DFT results

When trigonal intermetallic Ta$_{3}$Co$_{7}$FeAl [#156] is calculated with hybrid DFT (HSE06), the DOS near E$_{F}$ (about ±0.4 eV) is 0.430 states/eV per atom, the near-E$_{F}$ spin polarization is -6.82 % and the largest local magnetic moment (spin contribution) is 3.146 μ_B.
When monoclinic tin niobium oxide Sn$_{2}$Nb$_{2}$O$_{7}$ [#12] is calculated with DFT (LDA), the E$_{form}$ is -2.54 eV per atom.
When rhombohedral Mg1 Pb1 S1 Se1 [#160] (+1.2% [0001] uniaxial strain) is calculated with DFT (PBEsol), the lowest zone-centre optic mode frequency (negative when imaginary) is 73.10 cm-1.
We ran r²SCAN+D3(BJ) on monoclinic C2 N2 Se2 Zn1 [#14] and found that its CBM effective mass is 1.13 m0.
When rhombohedral intermetallic MoPd$_{3}$ [#166] is calculated with EAM (force field), the mean atomic volume is 15.4 A^3/atom.
We ran SevenNet-l3i5 (machine-learned potential) on rhombohedral barium indium oxide Ba$_{3}$In$_{4}$O$_{9}$ [#155] (remark: without LO-TO splitting) and found that its highest Γ-point phonon frequency is 623 cm-1.
When orthorhombic C3 Si2 [#44] (at 2 GPa) is calculated with r²SCAN+rVV10, the mean atomic volume is 10.1 A^3/atom.
When orthorhombic intermetallic MoAgPt [#65] is calculated with DFT (r2SCAN), the θ$_{D}$ from elastic constants is 305.1 K.
When Hf4AuCu2Ga [R-3m] is calculated with DFT (r2SCAN), the c$_{33}$ is 211.2 GPa, the c$_{44}$ is 27.82 GPa, the isotropic Poisson ratio (VRH) is 0.396, the longitudinal acoustic velocity (polycrystalline average) is 3.769 km/s, the transverse wave speed c$_{T}$ in a polycrystalline solid is 1.563 km/s and the θ$_{D}$ from elastic constants is 201.8 K.
We ran r²SCAN+D3(BJ) on monoclinic I1 Te2 [#12] and found that its mean atomic volume is 39.0 A^3/atom. In the lab, I1 Te2 (Pnma) shows a volume of 35.98 Å³/atom (diffraction).
We ran rMS-RPBEl on Al6MoO12 [R-3] (remark: doubtful) and found that its direction-averaged hole mass m$_{h}$ (harmonic mean) is 2.682 m0.
We ran DFT (PBEsol) on cubic zirconium boride ZrB$_{12}$ [#225] (+1% (001) biaxial strain) and found that its mean atomic volume is 7.8 A^3/atom. As measured, unstrained ZrB12 (Fm-3m) has a volume of 7.81 Å³/atom (140 K, diffraction).
When tetragonal intermetallic Ta$_{4}$Nb$_{3}$W [#123] (-1.6% [100] uniaxial strain) is calculated with PET-MAD-S 1.6 (machine-learned potential), the mean atomic volume is 17.8 A^3/atom.
We ran DFT (PBEsol) on KAlSnPbO6 [R3] (remark: doubtful: the gap is so narrow that the bands may be inverted) and found that its direction-averaged hole mass m$_{h}$ (harmonic mean) is 3.513 m0.
We ran N12 on orthorhombic titanium zinc oxide Ti$_{2}$ZnO [#63] (remark: doubtful: it includes the strain energy of another functional's geometry) and found that its E$_{form}$ is -1.36 eV per atom.
We ran DFT (r2SCAN) on triclinic O11 Sb4 Ta2 [#2] (+1.5% (001) biaxial strain) and found that its direction-averaged hole mass m$_{h}$ (harmonic mean) is 2.259 m0, its energy relative to the unstrained structure is 2.649 meV/atom and its average in-plane normal stress (+ tensile, − compressive) is 1.998 GPa.